First-principles data

According to G₀W₀@r²SCAN (with r²SCAN's spin-orbit coupling added), β-Ga2O3 (C2/m) has a minimum vertical band gap from one-shot GW with spin-orbit coupling of 4.92 eV and a calculated energy difference between the lowest direct and fundamental quasiparticle gaps (G₀W₀ including spin–orbit coupling) of 0.08 eV.
At the r²SCAN, against HSE06's band edges level, an oxygen self-interstitial (Oᵢ) in monoclinic strontium aluminate (P2₁) shows a donor ionisation energy (EC − ED) of 5.11 eV, an acceptor level position above Ev of 2.89 eV and a deepest defect transition level, from the nearer of the VBM and CBM of 2.96 eV.
At the r²SCAN level, CsCl-type EuCd shows a formation energy per atom of -0.40 eV atom⁻¹.
At the PBE0 level, zircon-type ZrSiO₄ shows a formation energy per atom of -3.30 eV atom⁻¹. When ZrSiO4 (I41/amd) is measured, the formation enthalpy is -2033.4 kJ/mol (zircon, 298 K).
At the r²SCAN+U level, monoclinic La₄Ti₅Si₄O₂₂ (C2/m) shows a cell volume per atom of 12.2 Å3/atom.
At the HSE level, triclinic Ca₁₆CN₈F₇ (P1̄) shows a largest atomic magnetic moment of 1.87 Bohr magnetons and a spontaneous magnetization of 0.00 T.
At the r²SCAN+rVV10 level, orthorhombic CdInBr₃ (Pnma) shows a compression modulus of 22 GPa.
At the r²SCAN+rVV10 level, monoclinic Ag₂CdSnSe₃S (Cm) shows a rigidity modulus of 12 GPa and a Young modulus of 33 GPa.
According to r²SCAN+U, rhombohedral Co₁₀Ge₃O₁₆ (R3̄m) has a lowest antisite pair formation energy of 1.30 eV.
According to r²SCAN, monoclinic CaZrGe₂O₇ (C2/c) has a formation energy per atom of -2.66 eV atom⁻¹.
At the r²SCAN level, tetragonal Sc₂FeIr₅B₂(3 1 1) surface (P4/mbm) shows a work function φ of 4.51 eV.
According to r²SCAN+rVV10, tetragonal NbZn₂Ga(1 1 2) surface (P4/mmm) has a work function φ of 4.31 eV.
According to r²SCAN, a neutral magnesium vacancy (V_{Mg}) in monoclinic LaMg₃Rh (P2₁/m) (Mg-rich chemical potentials) has an E_f of 1.19 eV.
According to r²SCAN, rhombohedral NaGdO₂ (R3̄m) has a cell volume per atom of 14.3 Å3/atom. Experiment gives NaGdO2 (I41/amd) a volume of 14.28 Å³/atom (diffraction).
At the r²SCAN level, alpha-ZnP2 (P43212) shows a rigidity modulus of 47 GPa and a Young modulus of 118 GPa. In the lab, it shows a shear modulus of 39.3 GPa (single crystal, ultrasonic velocities).
At the r²SCAN+U level, an oxygen self-interstitial (Oᵢ) in triclinic BaDyFe₄O₇ (P1) (remark: 4f moments left out) shows an Eb of one added O atom of 2.41 eV, a volume occupied by a single inserted O atom of 6.1 Å³, a total magnetic moment of the cell with one extra O atom relative to the pristine cell of 0.00 Bohr magnetons and a magnitude of the relaxation volume of a single O interstitial of 6.15 Å³.
At the r²SCAN level, tetragonal LaAu₂Ga₂(1 0 2) surface (P4/nmm) shows a surface energy γ of 1.12 J/m2.
At the r²SCAN+U level, Na32Mn7HfO32 (P1) (remark: the magnetic order is undecided) shows a largest atomic magnetic moment of 2.39 Bohr magnetons, a spontaneous magnetization of 0.25 T and an energy of the lowest non-ferromagnetic order relative to the ferromagnetic state of 0.0 meV per magnetic atom.
At the the study of a defect in HSE06 (with r²SCAN+rVV10's lattice and size correction) level, Sc on Ge's site in Ge8Se7S (P-1) shows a donor level below the CBM (HSE06) of 0.05 eV and a HSE06 trap depth of the deepest defect level, relative to the nearest band edge of 0.05 eV.
According to r²SCAN, orthorhombic Mn₁₁Sb₈(0 1 0) surface (Pmn2₁) has a surface energy γ of 0.51 J/m2.
At the r²SCAN level, orthorhombic YFeO3 (Pnma) shows a formation energy per atom of -2.81 eV atom⁻¹.
According to r²SCAN, Sc2Mo2C3 (C2/m) has a theoretical density of 5.79 g/cc, an energy relative to competing phases of -65 meV per atom, a cohesion energy of 6.55 eV atom⁻¹ and an electronic density of states at the Fermi level N(EF) of 0.32 per eV per atom.
At the r²SCAN level, tetragonal Pt₂CuSn (P4/mmm) shows a rigidity modulus of 62 GPa and a Young modulus of 168 GPa.
According to LDA, monoclinic Zr₆Si₂O₁₅ (Cm) (compare: elements) has a DFT-LDA atomic volume of 10.76 Å3/atom and an E_form calculated within the LDA of -3.524 eV atom⁻¹.